Computed values

1. ordered WS1.25Te0.75 [Pm], under 2 GPa: DFT-LDA (remark: doubtful: the gap is so narrow that the bands may be inverted) hole mass (harmonic mean over directions) 1.231 m_e
2. ordered W0.75Mo0.25S2, 2D sheet, uniaxial strain of -1% in the sheet plane, transverse to the shortest primitive vector: GGA-PBE computed band gap 1.9 eV
3. cubic BaSnO3, P4mm before relaxation: PBE0 computed band gap 3.3 eV [measured: band gap = 3.0 eV]
4. hawleyite (CdS), under 8 GPa: GGA-PBEsol lattice constant a 5.637 Å, density 5.356 g/cm³, mean distance to the nearest neighbour 2.441 Å, shortest distance from Cd to its first shell of neighbours 2.441 Å, longest distance from Cd to its first shell of neighbours 2.441 Å, change in volume -9.720 % [measured: CdS (cubic, F-43m) at ambient pressure: density = 4.82 g/cm³; CdS (zincblende, F-43m) at ambient pressure: a = 5.82 Å (300 K)]
5. body-centered cubic Ni: GGA-PBEsol density 9.311 g/cm³, mean distance to the nearest neighbour 2.387 Å, lattice constant a 2.756 Å, mean distance from the Ni site to its 8 nearest neighbours 2.387 Å [measured: Ni (Im-3m): a = 2.82 Å (film, 3.5 nm, grazing-angle XRD); Ni (fcc, Fm-3m): density = 8.91 g/cm³ (298 K)]
6. Gd4N2Se3 [Pnnm]: PBE+U formation energy -2.0 eV/atom
7. Li3SeS2 [P4/mmm], under 20 GPa: GGA-PBE volume 12 Å³/atom
8. NbVO5 [Cc], +4.5% strain along [001], no Poisson relaxation: GGA-PBE (remark: doubtful) electron effective mass 1.62 m_e